Calculated properties

compound, space group, case, functional, calculated minimum direct band gap [eV], experimental value
BAlP2, P-4m2, -, HSE06@PBE, 1.488, -
rhombohedral NaNCO, "R3m, no. 160", +1.5% biaxial strain in the (0001) plane, PBEsol, 4.551, -
rock-salt CaSe, Fm-3m, +3% uniaxial strain along [001], GW (G₀W₀@PBE), 4.616, "unstrained CaSe (NaCl type, Fm-3m): smallest direct gap 4.9 eV (single crystal, 2 K, direct gap at X point)"
rutile SnO₂, -, -3% biaxial strain in the (001) plane, HSE06+D3(BJ), 3.075, "unstrained SnO2 (tetragonal, P42/mnm): band gap 3.6 eV"
trigonal HfSiC₂, "P3m1, no. 156", on the lattice of TiSiC2, PBE, 1.160, -
rock-salt SrO, Fm-3m, at 3 GPa, PBEsol, 3.189, "SrO (Fm-3m): smallest direct gap 5.79 eV (at X, at an unstated temperature, by optical measurements, on a single crystal)"
wurtzite ZnO, -, at 4 GPa, LDA, 0.844, ZnO (P63mc) at ambient pressure: band gap 3.2 eV (300 K)
tetragonal In₂AlN₃ (indium aluminum nitride), "I4̄m2, no. 119", +1.2% uniaxial strain along [001], PBEsol, 0.448, -
3C-SiC, -, at 6 GPa, HSE06@PBE, 5.801, "SiC (3C, F-43m) at ambient pressure: smallest direct gap 6.0 eV (298 K)"
cubic LiMgAs (lithium magnesium arsenide), "F4̄3m, no. 216", -, GW (G₀W₀@PBE), 2.670, -
half-Heusler HfPtGe, F-43m, +1% biaxial strain in the (110) plane, HSE06@PBE, 1.743, -
2H-SnS₂, -, -3% biaxial strain in the (0001) plane, PBE+rVV10L, 1.801, "unstrained SnS2 (CdI2 type (C6), P-3m1): smallest direct gap 2.88 eV (direct transition, optical absorption)"
CdCl2-type CdBr₂, -, -1.2% biaxial strain in the (0001) plane, PBEsol+D3(BJ), 2.784, unstrained CdBr2 (R-3m): band gap 4.47 eV
rutile GeO2, P42/mnm, +1.5% biaxial strain in the (001) plane, GW (G₀W₀@PBEsol), 3.469, "unstrained GeO2 (rutile, P42/mnm): band gap 4.6 eV"
LiZnP, F-43m, at 6 GPa, HSE06, 3.064, -
tetragonal ordered Cd₀.₅Hg₀.₅S, "P4̄m2, no. 115", -, HSEsol, 1.147, -
tetragonal CaMoO₄ (calcium molybdenum oxide), "I4₁/amd, no. 141", on the lattice of CaCrO4, PBEsol, 3.752, "unstrained CaMoO4 (tetragonal scheelite, I41/a): band gap 3.79 eV (powder, UV-vis diffuse reflectance)"
trigonal YAlN₂ (yttrium aluminum nitride), "P3m1, no. 156", -, GW (G₀W₀@PBEsol), 3.431, -
antifluorite Na₂Se, -, at 1 GPa, GW (G₀W₀@PBE), 3.785, -
MgZn2O3, I-4m2, +4.5% uniaxial strain along [001], PBEsol, 1.329, "MgZn2O3 (alloy, P63mc): band gap 3.99 eV (film, optical transmission)"
rhombohedral TlYS₂ (thallium yttrium sulfide), "R3̄m, no. 166", on the lattice of KYS2, PBEsol, 2.147, -
tetragonal ordered In₀.₅Ga₀.₅N, "P4̄m2, no. 115", -, MS2, 0.340, "In0.5Ga0.5N (alloy, wurtzite, P63mc): band gap 1.75 eV (film, 295 K, optical absorption)"
α-GaN, -, "-3% uniaxial strain along [0001], other dimensions held", GLLB-SC, 3.414, "unstrained GaN (2H, P63mc): band gap 3.39 eV (direct)"
CaF2, Fm-3m, +1% uniaxial strain along [001], PBE+D3, 7.379, "unstrained CaF2 (fluorite, Fm-3m): smallest direct gap 11.7 eV (single crystal, Γ15-Γ1 interband transition, above exciton peak, reflection spectra)"
monoclinic HfO₂, "P2₁/c, no. 14", -, PBEsol, 4.040, "smallest direct gap 5.61 eV (monoclinic, powder, 300 K, diffuse reflectance)"
tetragonal PbTiO₃, -, -, GW (G₀W₀@PBE), 3.903, -
tetragonal ZnF₂, -, -, PBEsol, 3.443, band gap 7.0 eV
tetragonal InBN₂, "P4̄m2, no. 115", "+1% biaxial strain in the (110) plane, other dimensions held", HSE06@PBE, 1.857, -
diamond cubic Si, "Fd3̄m, no. 227", at 4.5 GPa, HSE06, 3.340, Si (Fd-3m) at ambient pressure: smallest direct gap 3.48 eV
Ca2Si, Fm-3m, -, HSE06@PBE, 1.134, "Ca2Si (Pnma): band gap 0.9 eV (298 K, from conductivity slope or optical absorption edge, not stated which)"
Cs₂AgBiBr₆ double perovskite, -, -, revTPSS, 2.425, "Cs2AgBiBr6 (Fm-3m): smallest direct gap 2.5 eV (film, optical absorption)"
zinc-blende ZnS, -, -, PBE+D3(BJ), 2.170, "band gap 3.6 eV (β, 0 K)"